Calculated properties

Experiment gives unstrained Li3AlH6 (R-3) a volume of 8.94 Å³/atom (diffraction). PET-OMAD-S (machine-learned potential) gives α-Li$_{3}$AlH$_{6}$ (+2% strain applied along the [0001] axis) a V/N of 8.6 Å3/atom.

GGA-PBEsol gives InGaAlAs$_{3}$ (Cm) (-0.5% strain applied along the [001] axis) a unit-cell parameter a of 13.62 angstrom, a cell length b of 4.111 angstrom, a lattice parameter c of 5.780 angstrom, a mass density of 4.945 g cm⁻³, a mean nearest-neighbor separation of 2.478 angstrom and a shortest As–neighbor distance in the first coordination shell of 2.448 angstrom.

SCAN gives HfPtS$_{4}$ (P2/m) a theoretical lowest direct band-gap energy E$_{dir}$ of 1.224 eV.

LAK predicts that Hg$_{2}$SnSe$_{2}$Te (Imm2) has a DOS within ~0.2 eV of E$_{F}$ of 0.288 states/eV per atom.